{"formula": "Rb2Mo3As3", "sg": "P-6m2", "xc": "r²SCAN+rVV10", "theoretical band gap [eV]": 0.00}
{"formula": "Mg2VN3", "sg": "Cc", "xc": "r2SCAN", "theoretical band gap [eV]": 2.53}
{"formula": "In3I2Cl", "sg": "C2/m", "xc": "DD-RSH-CAM with spin-orbit coupling", "theoretical band gap [eV]": 1.33}
{"formula": "Sn2(BF4)IF2", "sg": "P1", "xc": "DD-r²SCANH with spin-orbit coupling", "theoretical band gap [eV]": 4.64}
{"formula": "TlNbO3", "sg": "P4mm", "xc": "vdW-DF-cx", "theoretical band gap [eV]": 0.51}
{"formula": "BiI2Cl", "sg": "C2/m", "xc": "r²SCAN+rVV10", "theoretical band gap [eV]": 2.18}
{"formula": "BaCu7Tl3P16", "sg": "P-43n", "xc": "r2SCAN", "theoretical band gap [eV]": 0.35}
{"formula": "BaPTe3", "sg": "P2_1/c", "xc": "HSE06", "theoretical band gap [eV]": 1.79}
{"formula": "KLaF4", "sg": "P-6", "xc": "HSE06", "theoretical band gap [eV]": 9.29}
{"formula": "Cd(OH)Cl", "sg": "P6_3mc", "xc": "DD-r²SCANH with spin-orbit coupling", "theoretical band gap [eV]": 5.49}
{"formula": "Sr2WO5", "sg": "C2/m", "case": "without spin polarization", "measured": "Sr2WO5 (Pna21): band gap = 4.0 eV (powder, UV-vis diffuse reflectance)", "xc": "r2SCAN", "theoretical band gap [eV]": 3.06}
{"formula": "pyrite-type PtP2", "sg": "Pa-3", "xc": "evGW0", "theoretical band gap [eV]": 1.50}